{"compound": "Ge2Sb2S5", "space_group": "No. 164", "system": "atomically thin sheet, 2 layers", "method": "LDA", "electron affinity [eV]": 5.02}
{"compound": "rhombohedral tungsten disulfide", "system": "atomically thin sheet, 3 layers", "method": "HSE06@PBE", "remark": "doubtful", "electron affinity [eV]": 3.64}
{"compound": "CaSeO3", "space_group": "Pnma", "system": "(110) surface, 5.2 Å film", "method": "PBE", "electron affinity [eV]": 1.79}
{"compound": "wurtzite cadmium telluride(11-20) slab", "space_group": "No. 186", "system": "4.7 Å film", "method": "PBE", "electron affinity [eV]": 3.38, "expt.": "CdTe (F-43m): electron affinity 4.28 eV"}
{"compound": "monoclinic KO3Cl(010) slab", "space_group": "No. 11", "system": "16.8 Å film", "method": "r2SCAN+D3(BJ)", "electron affinity [eV]": 1.26}
{"compound": "Ga6TeSe2S3", "system": "sheet", "method": "r2SCAN", "remark": "doubtful", "electron affinity [eV]": 3.93}
{"compound": "Al3InN4 (aluminum indium nitride)", "space_group": "No. 8", "system": "(010) facet, 8.0 Å film", "method": "WC", "electron affinity [eV]": 3.84}
{"compound": "4H-tin disulfide", "system": "atomically thin sheet, 2 layers", "method": "PBEsol+D3(BJ)", "electron affinity [eV]": 5.40, "expt.": "SnS2 (P-3m1): electron affinity 4.16 eV (single crystal, 300 K, slight surface contamination, possible band bending, XPS and IPES)"}
{"compound": "YScInN3", "space_group": "Imm2", "system": "(010) surface, 4.7 Å film", "method": "LDA", "electron affinity [eV]": 2.77}
{"compound": "CuAlTe2", "space_group": "I-42d", "system": "(110) surface, 6.5 Å film", "method": "PBE", "electron affinity [eV]": 4.85}
{"compound": "BeTe (beryllium telluride)", "space_group": "No. 216", "system": "(110) facet, 17.8 Å film", "method": "revPBE", "electron affinity [eV]": 3.52}
{"compound": "InGaSeTe", "system": "atomically thin sheet", "method": "vdW-DF-C09", "remark": "doubtful", "electron affinity [eV]": 4.36}
{"compound": "B4N3P", "space_group": "R-3m", "system": "sheet, 2 layers", "method": "PBE+D3(BJ)", "electron affinity [eV]": 3.19}
{"compound": "WTe2 (tungsten ditelluride)", "system": "atomically thin sheet", "method": "HSE06", "electron affinity [eV]": 3.25}
{"compound": "ZrO2 (zirconia)", "space_group": "No. 137", "system": "(100) facet, 5.4 Å film", "method": "r2SCAN", "electron affinity [eV]": 1.89, "expt.": "ZrO2 (phase not stated): electron affinity 2.5 eV"}
{"compound": "diamond cubic silicon(111) slab", "space_group": "No. 227", "system": "18.9 Å film, hydrogen-capped", "method": "PBEsol", "electron affinity [eV]": 3.97}
{"compound": "2H-WSSe", "space_group": "P63mc", "system": "sheet, 2 layers", "method": "r2SCAN+D3(BJ)", "remark": "doubtful", "electron affinity [eV]": 3.43}
{"compound": "MoS2 (molybdenum disulfide)", "system": "neutral vacancy on the molybdenum sublattice in a sheet, under +1.2% of biaxial strain in its plane, 36-atom cell", "method": "LDA", "electron affinity [eV]": 5.77}
{"compound": "MgZnO2 (magnesium zinc oxide)", "space_group": "No. 26", "system": "(010) facet, 11.2 Å film", "method": "r2SCAN", "electron affinity [eV]": 2.97}
{"compound": "rhombohedral germanium selenide", "system": "atomically thin sheet, 1 layer", "method": "PBE", "remark": "doubtful", "electron affinity [eV]": 3.32, "expt.": "GeSe (Pnma): electron affinity 4.27 eV (ionisation energy less the band gap)"}
{"compound": "chalcopyrite MgSiN2", "space_group": "I-42d", "system": "(110) surface, 6.5 Å film", "method": "TPSS", "electron affinity [eV]": 2.78}
{"compound": "GeSiO4(100) slab", "space_group": "No. 31", "system": "7.0 Å film", "method": "LDA", "electron affinity [eV]": 6.30}
{"compound": "BiSb3Se3Te3", "space_group": "No. 6", "system": "atomically thin sheet, 1 layer", "method": "PBE+D3(BJ)", "remark": "doubtful", "electron affinity [eV]": 4.27}
{"compound": "HgTe (mercury telluride)", "system": "(110)-cut slab, about 7 Å thick", "method": "HSE06@PBE", "electron affinity [eV]": 4.06}
{"compound": "ScNbO4 (scandium niobate)", "space_group": "No. 88", "system": "(001) facet, 5.3 Å film", "method": "PBEsol", "electron affinity [eV]": 3.46}
{"compound": "Cs2NiO2 (cesium nickel oxide)", "space_group": "No. 139", "system": "(110) facet, 6.2 Å film", "method": "PBEsol", "electron affinity [eV]": 2.40}
{"compound": "ε-indium monoselenide", "space_group": "No. 187", "system": "atomically thin sheet, 2 layers", "method": "optB86b-vdW", "electron affinity [eV]": 4.78, "expt.": "InSe (layered, R3m): electron affinity 4.45 eV (few layers)"}
{"compound": "In4TeSeS2", "space_group": "No. 8", "system": "atomically thin sheet, 1 layer", "method": "HSE06@PBE", "remark": "doubtful", "electron affinity [eV]": 3.96}
{"compound": "chalcopyrite lithium indium diselenide(110) slab", "system": "6.3 Å film", "method": "HSE06@PBE", "electron affinity [eV]": 3.63}
{"compound": "ZrTiN2I2", "space_group": "No. 25", "system": "atomically thin sheet, 1 layer", "method": "r2SCAN+rVV10", "remark": "doubtful", "electron affinity [eV]": 4.95}
{"compound": "GeBiSbTe4", "system": "atomically thin sheet", "method": "PBEsol", "remark": "doubtful", "electron affinity [eV]": 4.78}
{"compound": "Ti2Se3S", "system": "sheet", "method": "PBE", "electron affinity [eV]": 5.66}